* Ti₂CoAl₅ intermetallic (space group No. 12): r2SCAN density of states within about 0.2 eV of the Fermi energy 0.577 states/eV per atom, Hill shear modulus 67.36 GPa, E_VRH 171.2 GPa, ν_VRH 0.271, speed of sound (longitudinal, polycrystalline) 7.297 km s⁻¹, shear sound speed (polycrystalline) 4.090 km s⁻¹
* ordered Mg₀.₅Zn₀.₅O (space group No. 160): HSE06 computed E_g^dir 3.190 eV; vs measured: Mg0.5Zn0.5O (alloy, P63mc): band gap = 4.5 eV (film)
* stannite-type Cu₂CdSiTe₄: PBEsol+D3(BJ) volume 27.0 Å³/atom
* MgAlAsSe (space group No. 160): AFQMC E_coh 3.689 eV/atom
* BaTi₂O₅ (barium titanium oxide) (space group No. 62), -0.75% biaxial strain in the (100) plane: B3PW91 computed E_g^dir 4.947 eV
* Sc₆AlN₇ (scandium aluminum nitride) (space group No. 139): PBEsol volume 10.8 Å³/atom
* NaLi₂AcSb₂ (sodium lithium actinium antimonide) (space group No. 164): PET-OMat-S (machine-learned potential) formation energy from the elements -0.82 eV/atom
* CaSnBi₂O₈ (calcium tin bismuth oxide) (space group No. 65): SevenNet-l3i5+D3(BJ) (machine-learned potential) lowest ω_opt(Γ) (< 0 if imaginary) 53.75 cm⁻¹